Simulation summary

When InPbSb [P6_3mc] is calculated with DFT (r2SCAN) (remark: without LO-TO splitting), the ω_max(Γ) is 118 cm⁻¹. When LuCoZn [Imma] is calculated with hybrid DFT (HSE06) (remark: without LO-TO splitting), the ω_max(Γ) is 274 cm⁻¹. We ran MACE-MPA-0 (machine-learned potential) on Hf2N [P-3m1] (remark: without LO-TO splitting) and found that its ω_max(Γ) is 451 cm⁻¹. We ran DFT (r2SCAN) on MgY2O4 [Cmcm] (remark: without LO-TO splitting) and found that its ω_max(Γ) is 590 cm⁻¹. When TiCo3Ga4 [P4/mmm] is calculated with DFT (PBEsol) (remark: without LO-TO splitting), the ω_max(Γ) is 262 cm⁻¹. We ran DFT (r2SCAN) on orthorhombic Cd2SnO4 (uniaxial [001] strain of +1.5%) (remark: without LO-TO splitting) and found that its ω_max(Γ) is 607 cm⁻¹. When SrAgSCl [P4/nmm] (uniaxial [001] strain of -2.4%) is calculated with r2SCAN+D3(BJ)-ATM (remark: without LO-TO splitting), the ω_max(Γ) is 274 cm⁻¹. We ran DFT (PBEsol) on ordered Zr0.5Ti0.5W2Mo3 [C2/m] (same cell size and shape as ZrTiV4Mo6) (remark: without LO-TO splitting) and found that its ω_max(Γ) is 322 cm⁻¹. We ran r2SCAN+D3(BJ)-ATM on CaMg2H6 [P4/mmm] ((110) plane strained biaxially by +2.4%, remaining dimensions unchanged) (remark: without LO-TO splitting) and found that its ω_max(Γ) is 1654 cm⁻¹. We ran EAM (force field) on B2 NiAl (shear strain of +2.25% between the [001] and [110] directions) (remark: without LO-TO splitting) and found that its ω_max(Γ) is 338 cm⁻¹. When Sc2S [P4/nmm] (-0.75% biaxial strain in the (100) plane) is calculated with DFT (r2SCAN) (remark: without LO-TO splitting), the ω_max(Γ) is 353 cm⁻¹. We ran r2SCAN+D3(BJ) on SiSSe [Cmmm] (remark: without LO-TO splitting) and found that its ω_max(Γ) is 600 cm⁻¹. When anti-CdI2-type Ta2C is calculated with hybrid DFT (HSE06) (remark: without LO-TO splitting), the ω_max(Γ) is 677 cm⁻¹. We ran PET-OMat-S (machine-learned potential) on RhCu2Al [P4mm] (remark: without LO-TO splitting) and found that its ω_max(Γ) is 319 cm⁻¹. We ran DFT (r2SCAN) on ordered RbAuSe0.5Te0.25S0.25 [Imm2] (under 2 GPa) (remark: without LO-TO splitting) and found that its ω_max(Γ) is 334 cm⁻¹. We ran DFT (PBEsol) on In6GaSb7 [R3m] (remark: without LO-TO splitting) and found that its ω_max(Γ) is 203 cm⁻¹. When LaAu2B2C [I4/mmm] is calculated with MACE-MPA-0 (machine-learned potential) (remark: without LO-TO splitting), the ω_max(Γ) is 1397 cm⁻¹. We ran DFT (r2SCAN) on HfAgGa2 [P4/mmm] (remark: without LO-TO splitting) and found that its ω_max(Γ) is 200 cm⁻¹. We ran hybrid DFT (HSE06) on ordered In0.25Ga0.5Al0.25 [P4/mmm] (remark: doubtful: it relaxed to a cell whose proportions differ from the given one's by over 8%; without LO-TO splitting) and found that its ω_max(Γ) is 179 cm⁻¹. In experiments on BiNbO4 (Pnna), the highest zone-centre phonon is 894 cm⁻¹ (powder, Raman scattering at room temperature). We ran LC-ωPBE on BiNbO4 [C2/c] (remark: without LO-TO splitting) and found that its ω_max(Γ) is 799 cm⁻¹. We ran PET-MAD-S 1.6 (machine-learned potential) on LaYCu2Ge2 [P-3m1] (remark: without LO-TO splitting) and found that its ω_max(Γ) is 218 cm⁻¹. When ordered Hf0.5Zr0.5O2 [P-4m2] is calculated with DFT (r2SCAN) (remark: without LO-TO splitting), the ω_max(Γ) is 667 cm⁻¹. When CoPt3 [I4/mmm] is calculated with EAM (force field) (remark: without LO-TO splitting), the ω_max(Γ) is 206 cm⁻¹. We ran hybrid DFT (HSE06) on MgZr4Cu [P4/mmm] (remark: without LO-TO splitting) and found that its ω_max(Γ) is 219 cm⁻¹. When Cu2CdSiS2Te2 [C2] (+1% uniaxial strain along [001]) is calculated with hybrid DFT (HSE06) (remark: without LO-TO splitting), the ω_max(Γ) is 484 cm⁻¹. When Sc6As2PSe3 [C2/m] (-1.2% uniaxial strain along [100]) is calculated with PET-OMat-S (machine-learned potential) (remark: without LO-TO splitting), the ω_max(Γ) is 311 cm⁻¹. We ran DFT (PBEsol) on Sr2GaO3H [I4mm] (remark: without LO-TO splitting) and found that its ω_max(Γ) is 898 cm⁻¹. We ran LC-ωPBE on LiNbPtHg [F-43m] (remark: without LO-TO splitting) and found that its ω_max(Γ) is 425 cm⁻¹. Experiment gives ScVO4 (I41/amd) a highest zone-centre phonon of 914.2 cm⁻¹ (powder, Raman). When zircon-type ScVO4 is calculated with DFT (PBEsol) (remark: without LO-TO splitting), the ω_max(Γ) is 923 cm⁻¹. We ran DFT (PBEsol) on A15 Nb3Rh ((001)-plane biaxial strain: -0.75%) (remark: without LO-TO splitting) and found that its ω_max(Γ) is 286 cm⁻¹. Experimentally, unstrained BaTiO3 (R3m) has a highest zone-centre phonon of 522 cm⁻¹ (single crystal, Raman scattering). We ran DFT (r2SCAN) on rhombohedral BaTiO3 ((0001)-plane biaxial strain: +1.6%) (remark: without LO-TO splitting) and found that its ω_max(Γ) is 539 cm⁻¹. Experiment gives unstrained CaF2 (fluorite, Fm-3m) a highest zone-centre phonon of 320 cm⁻¹ (Raman spectroscopy). When CaF2 [Fm-3m] (+1% uniaxial strain along [110]) is calculated with DFT (PBEsol) (remark: without LO-TO splitting), the ω_max(Γ) is 320 cm⁻¹.